Q: What does GFN1-xTB (tight binding) give for AlB7N8 [Cmm2] (-1.5% uniaxial strain along [100], other dimensions held) (remark: doubtful)?
A: The hole conductivity effective mass (directional harmonic mean) is 1.024 mₑ.

Q: What does PBEsol give for ferroelectric LiTaO$_3$?
A: The E$_{form}$ is -2.8 eV atom⁻¹.
In experiments on it, the formation enthalpy is -1416 kJ/mol (rhombohedral, powder, 298 K, oxide melt solution calorimetry with thermochemical cycle).